First-principles data

formula  space group  observed  theory  result
antifluorite K₂S  -  a = 7.406 Å (cubic)  revTPSS  lattice parameter a 7.452 Å
beta-Ag₂Te  -  a = 8.162, b = 4.467, c = 8.973 Å (monoclinic beta phase, P21/c setting, on the paper's own axes)  r2SCANh  lattice parameter a 8.025 Å; unit-cell parameter b 4.500 Å; lattice parameter c 9.050 Å; β 121.89 deg
AlB2-type TaB2  P6/mmm  a = 3.078 Å (hexagonal)  r2SCAN0  lattice parameter a 3.089 Å; lattice parameter c 3.268 Å
LuPd3  Pm-3m  a = 4.029 Å (diffraction)  revPBE+D3  lattice parameter a 4.010 Å